HSE06 gives ordered Cs$_{0.25}$Rb$_{0.5}$K$_{0.25}$H [No. 123] (-4.5% biaxial strain in the (001) plane) a computed band gap E$_{g}$ of 3.14 eV.
HSE06 gives ordered In$_{0.5}$Ga$_{0.5}$As [No. 8] (-0.75% biaxial strain in the (001) plane) a computed band gap E$_{g}$ of 0.70 eV. In experiments on In0.5Ga0.5As (alloy, F-43m), the band gap is 0.72 eV (polycrystal, 300 K, direct, n = 5e16 to 2.5e18 cm-3, photoconductivity).
HSE06 gives half-Heusler ScPdSb (+0.5% biaxial strain in the (001) plane) a computed band gap E$_{g}$ of 0.44 eV. In experiments on unstrained ScPdSb (F-43m), the band gap is 0.23 eV.
optB86b-vdW gives epsilon-Cu3Sn [Pmmn] (+4.5% shear strain between [010] and [100]) a computed band gap E$_{g}$ of 0.00 eV. Experimentally, unstrained Cu3Sn (Cmcm) has a band gap of 0 eV (metallic, no gap).
PBEsol predicts that ordered Cd$_{0.2}$Hg$_{0.2}$Zn$_{0.6}$Se [No. 160] has a computed band gap E$_{g}$ of 0.19 eV.
TM gives Au$_{5}$AgAl [No. 123] a computed band gap E$_{g}$ of 0.00 eV.
HSE06 gives MgHg2Se2Te [Cmc21] a computed band gap E$_{g}$ of 0.43 eV.
MS1 gives ordered In$_{0.5}$Ga$_{0.5}$P$_{0.75}$Sb$_{0.25}$ [No. 35] a computed band gap E$_{g}$ of 0.37 eV.
r²SCAN gives Cu$_{2}$HgGeS$_{2}$Te$_{2}$ [No. 42] (+1.6% biaxial strain in the (010) plane, other dimensions held) a computed band gap E$_{g}$ of 0.00 eV.
rVV10 predicts that tin diiodide [No. 156] has a computed band gap E$_{g}$ of 1.55 eV. Experiment gives SnI2 (C2/m) an optical gap of 2.57 eV (the direct exciton band, at 13 K, by polarised reflectivity, on a single crystal).
HISS predicts that Cu3Au-type MnNi$_{3}$ (+2% uniaxial strain along [001]) has a computed band gap E$_{g}$ of 0.00 eV. Measurements on unstrained MnNi3 (ordered fcc, Pm-3m) find a band gap of 0 eV (metallic, no gap).
HSE06 predicts that Cs$_{2}$Na$_{3}$LiBiAs [No. 6] has a computed band gap E$_{g}$ of 0.57 eV.
HSE06 gives SrPt$_{6}$B$_{2}$ [No. 191] a computed band gap E$_{g}$ of 0.00 eV.
HSE06 predicts that Ca$_{4}$CdTe$_{5}$ [No. 139] has a computed band gap E$_{g}$ of 1.24 eV.
mTASK predicts that C3Si2 [I41/amd] has a computed band gap E$_{g}$ of 0.00 eV.
r²SCAN+SOC gives ordered Cs$_{0.5}$K$_{0.5}$HS [No. 6] a computed band gap E$_{g}$ of 3.49 eV.
GW (G0W0@PBEsol) predicts that TiSi$_{2}$C$_{3}$ [No. 156] (at 5 GPa) has a computed band gap E$_{g}$ of 1.73 eV.
rev-vdW-DF2 predicts that Lu$_{2}$BiSbO$_{6}$ [No. 146] (-1% biaxial strain in the (0001) plane) has a computed band gap E$_{g}$ of 2.75 eV.
PBEsol+D3(BJ) predicts that ordered Cd$_{0.6}$Zn$_{0.4}$S$_{0.2}$Te$_{0.8}$ [No. 8] has a computed band gap E$_{g}$ of 0.59 eV.
MS-B86bl predicts that NbWVC3 [Amm2] has a computed band gap E$_{g}$ of 0.00 eV.
LDA gives FeZnAl [Fmm2] a computed band gap E$_{g}$ of 0.00 eV.
DD-RSH-CAM predicts that Ga$_{2}$AlBP$_{4}$ [No. 38] has a computed band gap E$_{g}$ of 1.65 eV.
HSEsol predicts that PdAl$_{2}$ [No. 225] has a computed band gap E$_{g}$ of 0.00 eV.
HISS gives monoclinic scandia (+1.5% uniaxial strain along [001], other dimensions held) a computed band gap E$_{g}$ of 6.04 eV. Experiment gives unstrained Sc2O3 (Ia-3) a band gap of 5.7 eV.
HSE06 gives Ca$_{2}$Au [No. 64] (-1% uniaxial strain along [100]) a computed band gap E$_{g}$ of 0.00 eV.
HSE06 predicts that LiMg2AlSe4 [I-4] has a computed band gap E$_{g}$ of 3.66 eV.
HSE06 gives NbMoSi$_{2}$ [No. 44] (on the lattice of NbMoAs2) a computed band gap E$_{g}$ of 0.00 eV.
HSE06 predicts that ordered BeZn$_{0.5}$Hg$_{0.5}$S$_{2}$ [No. 111] (+0.5% biaxial strain in the (001) plane) has a computed band gap E$_{g}$ of 2.98 eV.
SG4 predicts that ordered In$_{0.2}$Ga$_{0.8}$P$_{0.6}$Sb$_{0.4}$ [No. 160] has a computed band gap E$_{g}$ of 0.00 eV.
PBE0-1/3 gives HfSSe [No. 156] (-2.4% biaxial strain in the (0001) plane) a computed band gap E$_{g}$ of 1.69 eV.
PBEsol gives rhombohedral lanthanum orthoferrite (-1.2% biaxial strain in the (0001) plane) a computed band gap E$_{g}$ of 0.00 eV.
HSE06 predicts that Cd2HgZnS3Se [Pm] has a computed band gap E$_{g}$ of 1.50 eV.